Computed values

| Crystal | Space group | Case | Method | Remark | Result | observed |
|---|---|---|---|---|---|---|
| CsSScTe | R3m | - | r2SCAN | - | formation energy from the elements -1.7 eV atom⁻¹ | - |
| CHf2Mg | R3m | - | rSCAN | doubtful: it includes the strain energy of another functional's geometry | formation energy from the elements -0.6 eV atom⁻¹ | - |
| ordered CsCuClI0.5Br0.5 | Amm2 | +3% [001] uniaxial strain | HSE06 | - | minimum optical phonon frequency ω_min at the Γ point (imaginary modes negative) 35.74 cm^-1 | - |
| F6Rb2Zn | Fm-3m | - | vdW-DF-cx | - | compression modulus 18 GPa | - |
| SbSiTe3 | P2_1/m | - | r2SCAN+rVV10 | - | mass density 5.989 g cm⁻³; average nearest-neighbor distance 2.797 Å; lattice parameter along the a axis 7.115 Å; b-axis length 4.023 Å; lattice constant c 10.32 Å; interaxial angle β in the conventional cell 90.17 ° | - |
| SrAl2Bi2 | P63/mmc | - | TASK | - | hole eff. mass (directional harmonic avg.) 0.134 m_e | - |
| InGa2Al2As5 | Imm2 | - | HSE06 | - | calculated minimum vertical band gap 1.647 eV | - |
| FeSi2Y | C2/m | - | PET-OMat-S (machine-learned potential) | - | max. Γ phonon freq. (computed cell) 382.8 cm^-1 | - |
| NbTi5C6 | P-3m1 | -1.5% uniaxial strain along [0001] | AM05 | - | N(E) within ~0.4 eV of EF 0.224 states/eV per atom | - |
| ZrMo2C | Cmmm | - | PBEsol | - | mean atomic volume 15 A^3/atom | - |
| H2Mg2O3 | P-3m1 | -3% [11-20] uniaxial strain | r2SCAN+D3(BJ) | - | mean atomic volume 8 A^3/atom | - |
| AlAu2Zn | Cm | - | r2SCAN | - | mass density 12.54 g cm⁻³; average nearest-neighbor distance 2.616 Å; lattice parameter along the a axis 9.083 Å; b-axis length 3.342 Å; lattice constant c 4.391 Å; interaxial angle β in the conventional cell 104.8 ° | - |
| CuSiTe3 | R-3 | - | HSE06+D3(BJ) | - | calculated electronic band gap 0.0 eV | - |
| chalcostibite copper antimony disulphide | - | ε_biax = -1.2% in the (100) plane | r2SCAN | - | lattice parameter along the a axis 6.116 Å; b-axis length 3.746 Å; lattice constant c 14.39 Å; mass density 5.026 g cm⁻³; average nearest-neighbor distance 2.322 Å; shortest center-to-vertex distance in the S coordination polyhedron 2.271 Å | CuSbS2 (Pnma): a = 6.018, b = 3.796, c = 14.495 Å (diffraction, on the paper's own axes); unstrained CuSbS2 (chalcostibite, Pnma): density = 4.95 g/cm³ |
| BeLiSb | F-43m | - | r2SCAN | - | calculated electronic band gap 1.1 eV | - |
| Cl6HgSn | R-3 | - | HSE06 | - | calculated electronic band gap 2.5 eV | - |